Sn2P2Se6 in P21/c
functional: r2SCAN+rVV10, corrected for spin-orbit coupling
heat of formation: -0.29 eV atom⁻¹

corundum-type Mg4Nb2O9
functional: DFT (PBE)
heat of formation: -2.73 eV atom⁻¹
measured: formation enthalpy -4424 kJ/mol, or -3.057 eV/atom (powder, DSC heat of reaction of MgO with Nb2O5)

NiSO4·H2O in C2/c
functional: MS2
heat of formation: -1.24 eV atom⁻¹

CaAl2Si2O7(OH)2·H2O in Cmcm
functional: RPBE
heat of formation: -2.17 eV atom⁻¹
measured: formation enthalpy -4859 kJ/mol for CaAl2Si2O7(OH)2(H2O) (lawsonite, 298 K)

gamma-Ni2SiO4
functional: vdW-DF3-opt2
heat of formation: -1.66 eV atom⁻¹
measured: formation enthalpy -1390 kJ/mol (powder, 298.15 K)

galaxite (MnAl2O4)
functional: PBE+U
heat of formation: -2.97 eV atom⁻¹
measured: formation enthalpy -501.4 kcal/mol (spinel, 298 K)

neighborite (NaMgF3)
functional: HSE06+D3
heat of formation: -3.44 eV atom⁻¹
measured: formation enthalpy -1702 kJ/mol (powder, 298 K, precipitation calorimetry)

Cs3Bi2I6Cl3 in P-3m1, trigonal
functional: r2SCAN-L
heat of formation: -1.27 eV atom⁻¹